With hybrid DFT (HSE06), we obtain for Ni2BrCl3 [P-1] (P-1 order with 43% unlike pairs) (remark: doubtful: it includes the strain energy of another functional's geometry) a total energy with respect to the P1 configuration with 50% unlike-atom pairs of -0.389 meV/atom.
Experiment gives BaSi2 (Pnma) a volume of 29.03 Å³/atom (diffraction). Calculations on orthorhombic barium disilicide with PET-OMat-S (machine-learned potential) yield an atomic volume of 30 Å³ per atom.
Calculations on TiWMoCo [Imm2] (uniaxial [010] strain of -0.5%) with DFT (PBEsol) yield a density of states within about 0.2 eV of the Fermi energy of 1.068 states/eV per atom, an average Fermi velocity of 3.087 10⁵ m/s, a spin polarization around the Fermi energy of 4.35 %, a maximum atom-resolved spin moment of 0.778 Bohr magnetons, an E_strained − E_unstrained of 0.319 meV/atom and a stress along the uniaxial loading direction (positive for tension) of -0.787 GPa.
Calculations on BaMg2LaMn [P4/mmm] with DFT (r2SCAN) (remark: doubtful) yield an atomic volume of 32 Å³ per atom.
When ZrSe3 (P21/m) at ambient pressure is measured, the volume is 23.74 Å³/atom (diffraction). With BEEF-vdW, we obtain for zirconium triselenide [Cmcm] (at 1 GPa) an atomic volume of 25 Å³ per atom.
With PET-MAD-S 1.6 (machine-learned potential), we obtain for Hf10Ga6N [P-31m] (+1.5% [11-20]/[1-100] shear strain) an E_strained − E_unstrained of 1.027 meV/atom and a tangential stress of 1.229 GPa.
With MGGAC, we obtain for rhombohedral lanthanum aluminate (+2.4% [1-100]/[11-20] shear strain) a directionally averaged hole effective mass (harmonic mean) of 1.525 m_e.
With SCAN+rVV10, we obtain for MnMgGe [I4mm] a net magnetization of 1.0 μ_B/atom.
Calculations on GeBi2S2Te2 [Imm2] with vdW-DF-cx yield a heat of formation of -0.2 eV/atom.
Calculations on MnTiBr6 [R-3] with DFT (PBEsol) (remark: without LO-TO splitting) yield a top zone-centre optical mode of 231 1/cm.
With hybrid DFT (HSE06), we obtain for GaAlSe2 [I4/mcm] (+1.5% equibiaxial strain in (001)) a theoretical energy band gap of 0.6 eV.
Calculations on TiCrIrZn [F-43m] (two-up, two-down spin sequence) with DFT (LDA) yield a net magnetization of 0.0 μ_B/atom.